Measurements on BN (P-6m2) find an optical gap of 6.04 eV (deep-UV cryogenic micro-photoluminescence of the exciton). Calculations on BN (P-6m2, hexagonal) with HSE06 yield a theoretical band gap of 5.65 eV.
Calculations on a neutral Te vacancy in TaMo3S6Te2 (P-6m2) (36-atom cell, from the pure elements) with LDA (remark: doubtful: it includes the strain energy of another functional's geometry) yield a defect formation energy of 1.60 eV.
Calculations on a (0 1 0)-oriented PtPdZrHfSi2 surface (Pmc2_1, orthorhombic) (7.5-Å-thick slab) with PBEsol yield a surface energy of 2.49 J/m2.
Calculations on a (1 1 0)-oriented Al2IrFe surface (Fm-3m, cubic) (4.1-Å-thick slab) with PET-OMat-S (machine-learned potential) yield a surface energy of 1.89 J/m2.
Calculations on a sheet of TaS2 with PBE yield a lattice constant a of 3.381 Å, a mean distance to the nearest neighbour of 2.481 Å, a height between the outermost atoms of 3.062 Å and a mean distance from Ta to its 6 nearest neighbours of 2.481 Å.
With r2SCAN, we obtain for the (110) surface of rock-salt TiN (Fm-3m) (4.5 Å film) a surface energy of 3.13 J/m2.
With HSE06, we obtain for Al3InSc2N6 (Cm, monoclinic) a theoretical widest gap near the Fermi level of 2.999 eV and a theoretical gap between filled and empty levels of 2.999 eV.
With PBEsol, we obtain for the (010) surface of Cu2NiSn (P21/m) (6.4 Å film) a density of states within about 0.2 eV of the Fermi level of 0.523 states/eV per atom.
Experimentally, Fe (Im-3m) has a work function of 4.65 eV (polycrystal, preferred literature value). Calculations on a (0001)-oriented hcp Fe surface (P6_3/mmc, hexagonal) (5.7-Å-thick slab) with PBEsol (remark: doubtful) yield a work function of 4.42 eV.
With r2SCAN, we obtain for Sn6GeSi5 (P1, triclinic) a theoretical gap between filled and empty levels of 0.000 eV.
With RPBE+D3, we obtain for a neutral In-on-Te antisite (InTe) (next to 3 Ga) in Ga3InTe2Se2 (P3m1, trigonal) (periodic cell with 32 atoms) a theoretical gap between filled and empty levels of 0.000 eV.
With PBE, we obtain for the neutral N interstitial (N_{i}) in PtZrSi (Pnma, orthorhombic) (periodic cell with 24 atoms) a largest shift of a host atom of 0.258 Å.
With RPBE, we obtain for a (1 1 0)-oriented L10 FeNi surface (P4/mmm, tetragonal) (3.5-Å-thick slab) a net moment of 1.81 μB/atom.
Calculations on a (11-20)-oriented GaInS3 surface (R3c, rhombohedral) (12.7-Å-thick slab) with PBE yield an electron affinity of 5.13 eV.
Calculations on a (11-20)-oriented AlGaO3 surface (R3c, rhombohedral) (9.8-Å-thick slab) with SevenNet-0+D3(BJ) (machine-learned potential) yield a surface energy of 1.86 J/m2.
Calculations on a freestanding sheet of CoFeTe2 (P-4m2, tetragonal) (3-layer stack) with r2SCAN (remark: doubtful) yield a work function of 4.11 eV.
Calculations on a (0 0 1)-oriented TaAlO4 surface (P2/c, monoclinic) (7.3-Å-thick slab) with PBEsol yield an ionization energy of 6.68 eV.
With revPBE, we obtain for Ga10SbP7As2 (Pm, monoclinic) (remark: doubtful: it includes the strain energy of another functional's geometry) an energy of mixing from Ga5P4As and Ga5Sb4As in the R3m structure of 20.21 meV/atom.
With PBE+D3(BJ), we obtain for a (1 0 0)-oriented Al2GaAsSb2 surface (Imm2, orthorhombic) (4.2-Å-thick slab) a theoretical smallest direct gap of 1.569 eV.
Calculations on a (1 0 1)-oriented anti-ThCr2Si2-type BiLa2O2 surface (7.7-Å-thick slab) with PBEsol yield a work function of 2.16 eV.
With PBE, we obtain for the (010) surface of Pd2GeSi (Pmn21) (11.6 Å film) a work function of 4.64 eV.
With PBE+D3, we obtain for a (0001)-oriented beta-Si3N4 surface (P6_3/m, hexagonal) (4.4-Å-thick slab) an ionization energy of 5.66 eV.
Measurements on AlN (P63mc) find an electron affinity of 1.9 eV. With MS2, we obtain for a (10-10)-oriented 2H-AlN surface (10.9-Å-thick slab) an electron affinity of 2.87 eV.
With LDA, we obtain for the neutral S vacancy (VS) in AlScCS (Pmm2, orthorhombic) (periodic cell with 32 atoms) a theoretical widest gap near the Fermi level of 0.435 eV and a theoretical gap between filled and empty levels of 0.019 eV.